crystal, space group, system, method, remark, result, lab value
Rb₂InGaAs₂O, Cm, pressurized to 1 GPa, DFT-r2SCAN, doubtful, orientationally averaged effective hole mass (harmonic average) 0.414 m₀, -
zircon LuVO₄, -, "biaxial ε∥ = -1.5%, (001) plane", HSE06+BSE, doubtful, Eb^exc of the direct-exciton ground state 1.000 eV; refractive index at 589 nm including excitonic effects 2.191, -
NbCo₂Sb, Fm3̄m, -, SCAN, -, ΔEf 0.0 eV atom⁻¹, -
Na₃ReO₄, Imm2, -, DFT-PBEsol, -, min. optical phonon freq. at Γ (imag. as negative) -90.33 1/cm; mean electronic dielectric constant ε∞ 3.314; mean long-wavelength refractive index 1.821, -
Ca2MgO3, Immm, -, DFT-PBEsol, -, polycrystalline shear modulus in the Voigt-Reuss-Hill approximation 83.96 GPa; E_Hill 205.4 GPa; ν_VRH 0.224; vL (polycrystal) 8.264 km/s; isotropic aggregate VS 4.931 km/s, -
CsSbTe₂, R3m, -, DFT-HSE06, -, calculated bandgap 1.1 eV, -
C8H4Cr2Se8P2, Cmce, -, rVV10, -, mean atomic volume 22 Å³ per atom, -
Mg₈Te₃Se₅, Cm, -, SOGGA, -, orientationally averaged effective hole mass (harmonic average) 0.422 m₀, -
RePd₅Ge, P4/mmm, -, DFT-r2SCAN, "doubtful: the run may have ended in a false, metastable or unconverged electronic or spin state", ΔEf 0.0 eV atom⁻¹, -
ThCr2Si2-type BaPd₂As₂, -, pressurized to 1.5 GPa, PET-OMAD-S (machine-learned potential), -, mean atomic volume 20 Å³ per atom, -
C36H32O4, P-1, at 3 GPa, r²SCAN+D3(BJ), -, calculated direct band gap 3.493 eV, -
TiSn₂, Fddd, -, DFT-PBEsol, -, elastic-constant Debye temperature TD 274.2 K, -
Nb₂Ti₃Cu₄, P3̄m1, at the lattice parameters of Nb₂Ti₃Mo₄, DFT-r2SCAN, -, average nearest-neighbour interatomic distance 2.633 Å; mean bond length between the Cu site and its 8 nearest neighbours 2.745 Å, -
BaCaTi₂O₆, Pmm2, -, DFT-HSE06, -, calculated direct band gap 3.979 eV, -
δ-Ni₂Si, -, "biaxial ε∥ = -0.75%, (100) plane", DFT-HSE06, -, mean atomic volume 11 Å³ per atom, unstrained Ni2Si (Pnma): volume 10.92 Å³/atom (diffraction)
InSe, -, "freestanding sheet, uniaxial ε = +1.6% along the shortest lattice translation", DFT-r2SCAN, -, average nearest-neighbour interatomic distance 2.651 Å; vertical distance between the top and bottom atoms 5.304 Å; minimum first-shell distance around In 2.651 Å; maximum first-shell In–neighbour separation r_max 2.798 Å; in-plane transverse strain -0.467 %, -
Mg₄RuZn₃, P4/mmm, -, PET-OMat-S (machine-learned potential), -, polycrystalline shear modulus in the Voigt-Reuss-Hill approximation 29.90 GPa; E_Hill 76.62 GPa; single-crystal elastic constant C11 78.68 GPa; single-crystal elastic constant C12 57.43 GPa; single-crystal elastic constant C13 41.65 GPa; single-crystal elastic constant C33 87.28 GPa, -
CdHg3S4, Pmm2, -, DFT-HSE06, -, calculated bandgap 0.8 eV, -
VAl12, Im-3, -, DFT (LDA), -, N(E) within ~0.4 eV of EF 0.532 states/eV per atom, -
TlKS, Pnma, -, DFT-r2SCAN, -, density 5.002 g/cm^3; average nearest-neighbour interatomic distance 2.950 Å; lattice constant a 7.293 Å; b lattice parameter 4.831 Å; unit-cell edge length c 10.38 Å; mean bond length between the Tl site and its 11 nearest neighbours 3.551 Å, -
Ba₂Sc₂O₅, P4/mmm, pressurized to 6 GPa, rigid-ion Morse (force field), -, mean atomic volume 15 Å³ per atom, -
Ag₂MoBr₆, R3̄, -0.5% [112̄0] uniaxial strain, rev-vdW-DF2, -, net magnetization 0.2 μB per atom, -
Cd₂WVN₄, P6̄m2, at the lattice parameters of Cd₂WMoN₄, DFT-r2SCAN, -, net magnetization 0.1 μB per atom, -
HfMnRhFe, P4₂22, -, DFT-PBEsol, -, net magnetization 1.1 μB per atom, -
FeGaO3, P63/mmc, spins parallel, r²SCAN-L, -, mean atomic volume 11 Å³ per atom, -
CuV₂S₆, C2/m, -, rev-vdW-DF2, -, mean bond length between the Cu site and its 6 nearest neighbours 2.440 Å, -
TiPd₅Si, P4/mmm, -, DFT-HSE06, -, ΔEf -0.8 eV atom⁻¹, -
W₂GaC, P6₃/mmc, at the lattice parameters of Cr₂GaC, SCAN, -, N(E) within ~0.2 eV of EF 0.416 states/eV per atom, -
C₅H₅ClIP, P2₁/m, -, DD-r²SCANH, -, calculated direct band gap 5.112 eV, -
ZnWSe₄, P2₁2₁2, -, DFT-PBEsol, -, density 7.109 g/cm^3; average nearest-neighbour interatomic distance 2.432 Å, -
Co₂IrSi₂, P3m1, -, BEEF-vdW, -, N(E) within ~0.2 eV of EF 0.859 states/eV per atom; DOS spin polarization near EF -18.90 %; highest spin magnetic moment among all atomic sites 1.340 μ_B, -
Sr₃Mg₂P₄, C2/m, "biaxial ε∥ = +1%, (100) plane", DFT-r2SCAN, -, maximum first-shell Sr–neighbour separation r_max 3.664 Å; ε⊥ (normal to the (100) plane) -0.439 %, -